Calculated properties

* BaPt₄Cd (F4̄3m, #216): hybrid DFT (HSE06) ΔH_f -0.6 eV per atom
* PdRh3Co6 (Amm2): DFT (r2SCAN) (remark: doubtful: it includes the strain energy of another functional's geometry) ΔH_f 0.0 eV per atom
* HfTa₂WC₄ (Pmm2, #25): r²SCAN-L ΔH_f -0.6 eV per atom
* WMo₂S₅Se (P3m1, #156): SevenNet-0 (machine-learned potential) (remark: doubtful: it includes the strain energy of another functional's geometry) ΔH_f -0.9 eV per atom
* TiNbGe (P6̄2m, #189): DFT-PBEsol ΔH_f -0.6 eV per atom
* BiGa₃S₂Te₄ (R3m, #160): r²SCAN+D3(BJ) ΔH_f -0.3 eV per atom
* Mo₄ZnAlC₂ (P6̄m2, #187): SOGGA11 ΔH_f -0.2 eV per atom
* Mg₂SnSe₄ (I4̄2m, #121): DFT (r2SCAN) ΔH_f -1.0 eV per atom
* Mg2C3 (Pnnm): rev-vdW-DF2 ΔH_f 0.3 eV per atom [experiment: formation enthalpy 79.5 kJ/mol, or 0.1648 eV/atom (quoted from the NIST-JANAF tables)]
* Sr₂NiO₂F₂ (I4/mmm, #139): WC ΔH_f -2.9 eV per atom
* Ir₃CuAl₄ (P4/mmm, #123): DFT-PBEsol ΔH_f -0.7 eV per atom
* Ta₂WRu (Fm3̄m, #225): OFR2 ΔH_f -0.3 eV per atom
* PbCd₅Te₆ (R3, #146): DFT-PBEsol ΔH_f -0.3 eV per atom
* Cu₂TiP₂ (P3̄m1, #164): DFT (LDA) ΔH_f -0.6 eV per atom
* Au₂CuSbS₄ (I4̄2m, #121): DFT (r2SCAN) ΔH_f -0.1 eV per atom
* LaIr₃Rh₂ (P6/mmm, #191): r²SCAN+rVV10 ΔH_f -0.4 eV per atom
* InGa₅P₆ (R3, #146): PBEsol+D3(BJ) ΔH_f -0.3 eV per atom
* Na6Al2As3P (Cm): vdW-DF-C09 ΔH_f -0.5 eV per atom
* ordered GaP₀.₈₇₅As₀.₁₂₅ (R3m, #160): DFT (r2SCAN) ΔH_f -0.5 eV per atom
* Au3NbSe3Te (R3m): WC ΔH_f -0.3 eV per atom
* MnPtCu₂ (I4/mmm, #139): DFT (r2SCAN) ΔH_f -0.3 eV per atom
* TiNbRu2 (Cmcm): r²SCAN+SOC (remark: doubtful: it includes the strain energy of another functional's geometry) ΔH_f -0.5 eV per atom
* Mg₂NiAu (Fm3̄m, #225): MS2 ΔH_f -0.3 eV per atom
* BiSb3Se4Te2 (R3m): DFT (LDA) (remark: doubtful: it includes the strain energy of another functional's geometry) ΔH_f -0.2 eV per atom